* Ge3Sn4 (space group R3m): optB88-vdW theoretical band-gap energy 0.00 eV
* MgV2O6 (space group C2/m): HSE V/N 13.3 A^3/atom; vs experimental value: volume 11.28 Å³/atom (diffraction)
* Ba2Ag2S2Se (space group C2/m): r²SCAN static ε_r 12.0
* NiAuSn4 (space group P4/mmm): AM05 DOS near E_F (about ±0.4 eV) 0.476 states/eV per atom
* CsK2Cu3As2 (space group R-3m): GGA-PBEsol (remark: doubtful) static ε_r 12.7
* rocksalt YN (space group Fm-3m), +1.5% [001] uniaxial strain: optB88-vdW energy relative to the unstrained structure 2.812 meV/atom, σ (uniaxial, tension positive) 4.131 GPa
* Hf2Si (space group I4/mcm), -1% [110] uniaxial strain: AM05 V/N 18.0 A^3/atom
* ZrAgCu (space group I4mm): AM05 V/N 16.6 A^3/atom